{"formula": "gamma-SnF₂", "sg": "P4₁2₁2, No. 92", "xc": "LDA", "volume [Å³ per atom]": 16.1, "experimental value": "SnF2 (P212121): volume = 18.11 Å³/atom (diffraction)"}
{"formula": "Sn₈STe₇", "sg": "Pmmm, No. 47", "xc": "PBEsol", "lattice constant a [Å]": 4.387, "lattice constant b [Å]": 8.761, "lattice constant c [Å]": 12.45, "density [g/cm³]": 6.509, "mean distance to the nearest neighbour [Å]": 3.051, "shortest distance from Sn to its first shell of neighbours [Å]": 2.937}
{"formula": "YAl₃O₆", "sg": "C2/m, No. 12", "xc": "MACE-MPA-0 (machine-learned potential)", "lowest optical phonon at the zone centre (negative if imaginary) [cm⁻¹]": 129.6}
{"formula": "Li₂TaNbO₆", "sg": "R3, No. 146", "case": "+2% (0001) biaxial strain", "xc": "PBEsol", "lattice constant a [Å]": 5.241, "lattice constant c [Å]": 13.64, "density [g/cm³]": 5.894, "mean distance to the nearest neighbour [Å]": 1.949, "shortest distance from Li to its first shell of neighbours [Å]": 2.099, "longest distance from Li to its first shell of neighbours [Å]": 2.302}
{"formula": "CaCdGeP₂", "sg": "P6₃mc, No. 186", "case": "under uniaxial strain of +2% in the [112̄0] direction, other dimensions fixed", "xc": "SevenNet-l3i5 (machine-learned potential)", "energy relative to the unstrained cell [meV/atom]": 1.809, "uniaxial stress, positive in tension [GPa]": 1.219}
{"formula": "Ge₃SiO₈", "sg": "P2, No. 3", "xc": "PBE", "calculated smallest direct gap [eV]": 2.165}
{"formula": "rock-salt NaBr", "sg": "Fm3̄m, No. 225", "xc": "GW (G0W0@PBE)", "calculated band gap [eV]": 6.69, "experimental value": "band gap = 7.5 eV (rock-salt, approximate)"}
{"formula": "PtPdSi₂", "sg": "Pmc2₁, No. 26", "case": "+3.6% (010) biaxial strain", "xc": "PBE", "density of states within about 0.2 eV of the Fermi level [states/eV per atom]": 0.250}
{"formula": "SnGeSi₂O₈", "sg": "P3, No. 143", "case": "at 4 GPa", "xc": "r2SCAN", "hole mass (harmonic mean over directions) [m_e]": 1.529}
{"formula": "melonite (NiTe₂)", "case": "-1% (0001) biaxial strain", "xc": "PBE+D3(BJ)", "strain normal to the (0001) plane [%]": 1.072}
{"formula": "TiGe₂O₆", "sg": "C222, No. 21", "xc": "LDA", "electron effective mass [electron masses]": 1.44}
{"formula": "B1 AgCl", "case": "under uniaxial strain of +1.5% in the [001] direction", "xc": "r2SCAN+D4", "lowest optical phonon at the zone centre (negative if imaginary) [cm⁻¹]": 103.0, "mean electronic relative permittivity": 4.558, "experimental value": "unstrained AgCl (NaCl type, Fm-3m): electronic permittivity = 4.04"}
{"formula": "CrNbCN", "sg": "R3m, No. 160", "case": "with the lattice vectors of TiNbCN", "xc": "PBEsol", "magnetic moment [μB per atom]": 0.50}
{"formula": "Pd₂Ni₂AuIn₅", "sg": "Pm, No. 6", "case": "+1% (001) biaxial strain", "xc": "PET-MAD-S 1.6 (machine-learned potential)", "volume [Å³ per atom]": 18.7}
{"formula": "MgZn₄S₄Se", "sg": "R3m, No. 160", "case": "+2.4% biaxial (0001) strain at constant perpendicular cell length", "xc": "PET-MAD-S 1.6 (machine-learned potential)", "energy relative to the unstrained cell [meV/atom]": 11.34, "mean in-plane stress, positive in tension [GPa]": 3.497}
{"formula": "FeSbO4", "sg": "F222", "case": "+2.4% biaxial strain in the (100) plane", "xc": "PBE+U", "magnetic moment [μB per atom]": 0.00}